First-principles data

Calculations on CaLuHfN3 (space group P3112) with HSE06 hybrid DFT yield a calculated E<sub>gap</sub> of 1.37 eV.
Calculations on the BeZr<sub>4</sub>Ta<sub>2</sub>Br<sub>12</sub> (1-11) surface (space group P-1) with r2SCAN+rVV10 yield a surface energy γ of 0.30 J/m².
Calculations on Li<sub>3</sub>CuGa<sub>2</sub>Al<sub>2</sub>Ge<sub>8</sub>N<sub>16</sub> (space group Pm) with r2SCAN meta-GGA yield a compression modulus of 171 GPa.
In the lab, MgB2 (P6/mmm) shows a bulk modulus of 155 GPa (hexagonal MgB2 (AlB2 type), powder, 300 K, synchrotron x-ray diffraction in diamond anvil cell). Calculations on AlB2-type MgB<sub>2</sub> (space group P6/mmm) with DFT (PBEsol) yield a compression modulus of 152 GPa.
With r2SCAN meta-GGA, we obtain for PdCr<sub>2</sub>O<sub>6</sub> (space group P2/m) (remark: the magnetic order is undecided) a total magnetic moment per atom of 0.00 μB per atom.
With r2SCAN+rVV10, we obtain for Pr<sub>13</sub>In<sub>4</sub>As<sub>10</sub> (space group Immm) a modulus of elasticity in shear of 40 GPa and a modulus of elasticity in tension of 101 GPa.
With r2SCAN meta-GGA, we obtain for the Sc<sub>6</sub>UN<sub>8</sub> (311) surface (space group Fm-3m) a surface energy γ of 1.78 J/m².
With r2SCAN+rVV10, we obtain for the (101) surface of PbCdI4 (space group I41/a) (remark: perhaps lowered by a distortion) a surface energy γ of 0.19 J/m².
With DFT-LDA, we obtain for ThPdSn (space group Pnma) a ΔH<sub>f</sub> of -0.85 eV per atom.
Calculations on BaSi<sub>4</sub>O<sub>9</sub> (space group P321) with r2SCAN meta-GGA yield a ρ of 3.98 g cm⁻³ and an atomization energy per atom of 6.39 eV per atom.
With r2SCAN+rVV10, we obtain for Na<sub>3</sub>InSb<sub>2</sub> (space group Ibam) a ρ of 4.02 g cm⁻³, a signed distance to the hull of all other phases (positive above) of 38 meV atom⁻¹ and an atomization energy per atom of 2.41 eV per atom.
Calculations on Fe<sub>2</sub>In<sub>2</sub>O<sub>7</sub> (space group Fd-3m) with r2SCAN meta-GGA yield a calculated smallest direct gap of 0.76 eV.